{"formula": "ZrGe3O8", "sg": "P2/c", "case": "P2/c order with 25% unlike pairs", "xc": "GGA-PBEsol", "total energy with respect to the C222-ordered phase [meV/atom]": -19.01}
{"formula": "cotunnite HfO2", "sg": "Pnma", "case": "(010)-plane biaxial strain: +2%", "xc": "HSE06@PBE", "calculated smallest valence-to-conduction band gap at the same k-point [eV]": 4.842, "observed": "unstrained HfO2 (monoclinic, P21/c): smallest direct gap = 5.61 eV (powder, 300 K, diffuse reflectance)"}
{"formula": "intermetallic CoPtNi", "sg": "Imm2", "case": "uniaxial strain ε = +1.5% along [100]", "xc": "GGA-PBE", "D(E) averaged from about 0.2 eV below to about 0.2 eV above E_F [states/eV per atom]": 0.939, "avg. Fermi velocity v_F [10⁵ m/s]": 3.266, "spin polarisation near the Fermi level [%]": -62.94, "largest atomic spin magnetic moment [Bohr magnetons]": 1.928}
{"formula": "TbN", "sg": "Fm-3m", "xc": "PET-OMat-S (machine-learned potential)", "mean atomic volume [Å^3/atom]": 15.1, "observed": "volume = 15.01 Å³/atom (diffraction)"}
{"formula": "In3GaO6", "sg": "R3", "xc": "GGA-PBE", "mass density [g/cm3]": 6.827, "average distance from each atom to its closest neighbor [Å]": 2.077, "a-axis length [Å]": 5.455, "unit-cell parameter c [Å]": 14.45, "mean distance between the gallium site and the 6 closest atoms [Å]": 2.057}
{"formula": "Cu2MnGaSe4", "sg": "I-4", "case": "+1% uniaxial strain along [001], other dimensions held", "xc": "GGA-PBEsol", "magnetic moment per atom [μB/atom]": 0.50}
{"formula": "CuSe", "sg": "Cmcm", "xc": "r²SCAN", "D(E) averaged from about 0.4 eV below to about 0.4 eV above E_F [states/eV per atom]": 0.345, "energy relative to the P63/mmc phase [meV/atom]": -3.35}
{"formula": "intermetallic PtCo2Pd5", "sg": "Pm", "xc": "GGA-PBEsol", "mean distance between the platinum site and the 12 closest atoms [Å]": 2.707}
{"formula": "tetragonal BiOI", "case": "(001)-plane biaxial strain: +0.8%", "xc": "PBE+D3(BJ)", "static k value": 52.1}
{"formula": "CaZnO2 (calcium zinc oxide)", "sg": "P-4m2", "case": "(001)-plane biaxial strain: +0.75%", "xc": "MACE-MPA-0+D3(BJ) (machine-learned potential)", "strain energy E_s [meV/atom]": 0.585, "mean in-plane stress σ_∥ (positive = tensile) [GPa]": 1.159}
{"formula": "Ta2WC3", "sg": "C2/m", "case": "at 10 GPa", "xc": "GGA-PBE", "D(E) averaged from about 0.4 eV below to about 0.4 eV above E_F [states/eV per atom]": 0.346}
{"formula": "AuGa2", "sg": "Fm-3m", "xc": "PET-MAD-S 1.6 (machine-learned potential)", "remark": "without LO-TO splitting", "highest phonon wavenumber at q = 0 (without LO–TO splitting) [cm-1]": 141}
{"formula": "NbSiC2", "sg": "P6_3mc", "xc": "PET-OMat-S (machine-learned potential)", "remark": "without LO-TO splitting", "highest phonon wavenumber at q = 0 (without LO–TO splitting) [cm-1]": 695}
{"formula": "AuCuBrI", "sg": "Pmm2", "xc": "GGA-PBEsol", "formation energy per atom [eV atom⁻¹]": -0.12}
{"formula": "beta-CdH2O2", "case": "uniaxial strain ε = +1.5% along [11-20]", "xc": "r2SCAN+rVV10", "remark": "doubtful", "hole eff. mass (directional harmonic avg.) [m_0]": 1.140}
{"formula": "Al2B3N3P2", "sg": "Cm", "case": "at p = 15 GPa", "xc": "LDA", "hole eff. mass (directional harmonic avg.) [m_0]": 0.449}
{"formula": "hcp Pd", "xc": "r²SCAN", "lowest optical phonon frequency at Γ (imaginary shown as negative) [cm-1]": 59.02}
{"formula": "NaSbSTe", "sg": "Pmm2", "xc": "rVV10", "mean atomic volume [Å^3/atom]": 27.6}
{"formula": "SrZrB4C4", "sg": "P4/m", "xc": "PET-OMAD-S (machine-learned potential)", "remark": "without LO-TO splitting", "highest phonon wavenumber at q = 0 (without LO–TO splitting) [cm-1]": 1342}
{"formula": "CaTi2Pb2", "sg": "P4/nmm", "xc": "revPBE", "D(E) averaged from about 0.2 eV below to about 0.2 eV above E_F [states/eV per atom]": 1.628}
{"formula": "ScPb2NbO6 (scandium lead niobium oxide)", "sg": "Pmm2", "xc": "MS2", "formation energy per atom [eV atom⁻¹]": -2.38}
{"formula": "Ga4ScBN6", "sg": "P3m1", "xc": "MACE-MPA-0 (machine-learned potential)", "formation energy per atom [eV atom⁻¹]": -0.59}
{"formula": "ReWS2Te2", "sg": "Pm", "xc": "PBE+D3(BJ)", "mass density [g/cm3]": 9.143, "average distance from each atom to its closest neighbor [Å]": 2.495, "a-axis length [Å]": 5.786, "b-axis length [Å]": 3.249, "unit-cell parameter c [Å]": 13.35, "lattice parameter β (conventional cell) [deg]": 93.84}
{"formula": "WRuIrCo", "sg": "Pmmm", "case": "+1.5% uniaxial strain along [100], other dimensions held", "xc": "MACE-MPA-0 (machine-learned potential)", "strain energy E_s [meV/atom]": 4.334, "uniaxial stress (tension positive) [GPa]": 6.923}